compound	space group	system	expt.	functional	volume per atom [Å^3/atom]
NbNi	P4/mmm	-	-	AM05	13.7
marcasite-type RhN₂	-	-	-	CHGNet 0.3.0 (machine-learned potential)	9.5
TaZr₂Ru₄Ge₂Si₂	Immm, No. 71	-	-	r²SCAN	15.7
Ti₃Pd₂PtIn₃	P6̄2m, No. 189	+1.2% [0001] uniaxial strain	-	GGA-PBEsol	17.2
Sr₂CoO₃Cl	P4/nmm, No. 129	(100)-layered antiferromagnetic order	Sr2CoO3Cl (P4/nmm): volume = 15.57 Å³/atom (diffraction)	GGA-PBEsol	14.9
Ba4Sr3MgSn4	Pm	-	-	GGA-PBEsol	37.6
PbGe₃Te₄	R3m, No. 160	external pressure of 3 GPa	-	HSE	28.0
CaY2O4	Fd-3m	-	-	CAM-B3LYP	15.9
TaFe₄Zn	F4̄3m, No. 216	-	-	GGA-PBEsol	12.1
Hf₃Mn₂Ag	P4/mmm, No. 123	external pressure of 10 GPa	-	DFT-LDA	15.2
C₁₆H₁₆N₂Se₄	P1̄, No. 2	-	-	rVV10	11.1
LuGe₃O₆H₃	R3m, No. 160	-	-	GGA-PBEsol	13.9
Bi2S2Se	R-3m	-	-	PET-OMat-S+D3(BJ) (machine-learned potential)	26.6
Hg4SSe3	Amm2	-	-	Stillinger-Weber (force field)	27.3
AuSnSb	P2₁3, No. 198	-	-	r²SCAN	24.9
KLaHfTiO6	F-43m	-	-	MACE-MPA-0 (machine-learned potential)	13.0
La₃Ni₂C₆	I4/mmm, No. 139	-	-	HSEsol	14.6
C₆H₁₀O₆	C2, No. 5	external pressure of 4 GPa	C6H10O6 (C2) at ambient pressure: volume = 9.23 Å³/atom (296 K, diffraction)	rVV10	7.6
Zr₂SC MAX phase	P6₃/mmc, No. 194	-	volume = 15.12 Å³/atom (diffraction)	GGA-PBEsol	15.0
LaSO	Cmce, No. 64	(010) biaxial strain, ε = -1.2%	unstrained LaSO (Cmce): volume = 19.43 Å³/atom (diffraction)	SCAN	19.1
PbHgZn₂Te₄	P3m1, No. 156	-	-	PET-MAD-S 1.6 (machine-learned potential)	34.2
NiPtAu₂Ag₄	Pm, No. 6	-	-	EAM (force field)	15.9
Zr₂WReS₈	Pmm2, No. 25	-	-	r²SCAN+D3(BJ)	19.8
RbY₂TlSe₄	P6̄m2, No. 187	(112̄0) biaxial strain, ε = -1%	-	r²SCAN	29.5
TaWMo₄CoIr	Pmm2, No. 25	-	-	GGA-PBEsol	15.0
FrCs₃H₄O₄	Cm, No. 8	-	-	r²SCAN	18.9
Al6Se5S	P3m1	at 0.5 GPa	-	PET-OMat-S+D3(BJ) (machine-learned potential)	23.5
SnPt₃S₈	C2/m, No. 12	(100) biaxial strain, ε = -1.2%	-	r²SCAN+rVV10	19.9
ordered BiSe₁.₇₅S₀.₂₅	Cm, No. 8	-	-	rev-vdW-DF2	27.3
Li₂BeSiTe₄	C2, No. 5	-	-	r²SCAN	27.5
HfZrNb₄Mo₂C₆	Pm, No. 6	-	-	PET-OMat-S (machine-learned potential)	12.7
MoZr₂Se₃Te₃	P3m1, No. 156	-	-	r²SCAN+rVV10	26.4